Computed values

crystal, symmetry, case, method, result, measured
ZnTe, P6422, -, DFT (PBEsol), atomic volume 25 Å³ per atom, ZnTe (F-43m): volume 28.22 Å³/atom (diffraction)
BaCaZrHfO6, "F-43m, no. 216", -, DFT (PBEsol), theoretical density 6.426 g/cm³; average nearest-neighbor distance 2.227 Å; unit cell dimension a 8.249 Å; mean separation ⟨d⟩ between barium and its 12 closest neighbors 2.917 Å; mean separation ⟨d⟩ between calcium and its 12 closest neighbors 2.917 Å, -
TiSnS4, "Imma, no. 74", -, PET-OMat-S+D3(BJ) (machine-learned potential), atomic volume 21 Å³ per atom, -
RuNbO4, "Cmmm, no. 65", -, DFT (PBEsol), unit cell dimension a 6.497 Å; unit-cell edge length b 6.597 Å; c lattice constant 3.092 Å; theoretical density 6.464 g/cm³; average nearest-neighbor distance 1.997 Å; mean separation ⟨d⟩ between ruthenium and its 6 closest neighbors 1.997 Å, -
HfPdSi, -, "(001) film, ≈11 Å thick, Si → Ta substitution at the outermost Si sites", DFT-LDA, calculated band gap Eg 0.0 eV, -
SnGeF4, P21, "sheet, 1 layer", r2SCAN+rVV10+SOC, ionization potential 6.7 eV, -
Mg2Zn2SeTe3, "Pm, no. 6", -, PBE+D3(BJ), calculated band gap Eg 1.0 eV, -
ZnGeO3 ilmenite(11-20), -, film thickness 5.0 Å, r2SCAN meta-GGA, specific surface energy 1.2 J/m2, -
MoNbS4, -, sheet, r2SCAN meta-GGA, WF 6.2 eV, -
ZnSiN2(11-20), "P3m1, no. 156", film thickness 9.2 Å, HSE06@PBE, electron affinity (EA) 3.7 eV, -
BaNCSCl, "P21/m, no. 11", -, PBE0@PBE, calculated band gap Eg 5.9 eV, -
GaSbSeTe2, "Imm2, no. 44", -, PET-OMat-S (machine-learned potential), heat of formation -0.1 eV atom⁻¹, -
CdInAlO4, "R3m, no. 160", "point defect Hg_In, +1.5% biaxial strain in the (0001) plane (indexed on the ordered cell), 1 in 4", DFT (PBEsol), total magnetization of the cell 0.999 μB; maximum spin magnetic moment on a single atom 0.152 μB, -
CuCrS2(11-20), "R3m, no. 160", film thickness 3.5 Å, r2SCAN meta-GGA, WF 5.0 eV, -
ordered MoSe0.25Te1.75, "P3m1, no. 156", -, HSE06@PBE, calculated largest gap near EF 0.926 eV; calculated E_LUMO − E_HOMO 0.926 eV, -
Zn4TeSSe2, "Cm, no. 8", -, PET-OMAD-S (machine-learned potential), heat of formation -0.6 eV atom⁻¹, -
CdI2-type HfS2, -, "sheet, 1L", revPBE, electron affinity (EA) 5.0 eV, -
NaAuF4, "I4/mcm, no. 140", "point defect F_i×, supercell size: 24 atoms", DFT (PBEsol), total magnetization of the cell 0.954 μB; maximum spin magnetic moment on a single atom 0.326 μB, -
ordered AlAs0.5Sb0.5, "P3m1, no. 156", -, PET-OMAD-S (machine-learned potential), bulk modulus 57 GPa, -
ZrNbSi2(11-20), "R-3m, no. 166", film thickness 7.4 Å, DFT (PBE), DOS near EF (about ±0.2 eV) 0.683 states/eV per atom, -
SnSi2, "P-3m1, no. 164", "point defect As_Si (next to 1 Si and 3 Sn), on 1 of 16 sublattice sites", PET-MAD-S 1.6 (machine-learned potential), substitutional energy -0.2 eV, -
TiGeSi, "C2/c, no. 15", -, MACE-MPA-0 (machine-learned potential), heat of formation -0.5 eV atom⁻¹, -
Ni2PAsS2, P21, "(001) surface, 5.6 Å film", DFT (PBE), average nearest-neighbor distance 2.235 Å; height difference between the highest and lowest nuclei in the film 4.148 Å; smallest interatomic separation 2.139 Å, -
SrAlGeH, P3m1, -, HSE06@PBE, calculated direct band gap 1.728 eV, -